YSc4N5(100) surface (No. 12) (4.7 Å film) was studied in HSE06, where its calculated E_gap equals 0.00 eV. BiSbTe3 (No. 160) was studied in PBEsol+D3(BJ) (remark: doubtful: the gap is so narrow that the bands may be crossed or inverted), where its calculated E_gap equals 0.06 eV. In the lab, GaSe (R3m) shows a band gap of 3.5 eV (film, doped, 1 layer, 77 K, Scanning tunnelling spectroscopy). A two-dimensional crystal of 3R-GaSe (1 layer) was studied in GLLB-SC, where its calculated E_gap equals 3.32 eV. In experiments on MoAlB (Cmcm), the band gap is 0 eV (metallic, no gap). Within MS2, MoAlB MAB phase is found to have a calculated E_gap of 0.00 eV. ordered Sn0.375Si0.125Ge0.5 (No. 215) was studied in PBE, where its calculated E_gap equals 0.00 eV. Experiment gives bulk CrTaO4 (alloy, P42/mnm) a band gap of 2.82 eV (UV-vis diffuse reflectance). Within PBE, CrTaO4(110) surface (No. 109) (9.3 Å film) is found to have a calculated E_gap of 1.05 eV. NiCuAl(11-20) surface (No. 156) (5.3 Å film) was studied in r2SCAN, where its calculated E_gap equals 0.00 eV. The (010) surface of TiSnO4 (Cmmm) (13.3 Å film) was studied in HSE06, where its calculated E_gap equals 3.47 eV. Measurements on bulk Mo0.5Ru0.5 (alloy) find a band gap of 0 eV (a metal, no gap). MoRu(11-20) surface (No. 187) (4.1 Å film) was studied in LDA, where its calculated E_gap equals 0.00 eV. As measured, SrSnO3 (perovskite, Pnma) has an optical gap of 4.06 eV. SrSnO3 (No. 74) was studied in PBE0, where its calculated E_gap equals 3.85 eV. In experiments on SnSSe (alloy, P-3m1), the band gap is 1.59 eV (nanostructure, diffuse reflectance). Within HSE06@PBE, a two-dimensional crystal of SnSSe (No. 11) (1 layer) is found to have a calculated E_gap of 1.69 eV. GeNiSi(110) surface (No. 216) (7.9 Å film) was studied in AM05, where its calculated E_gap equals 0.00 eV.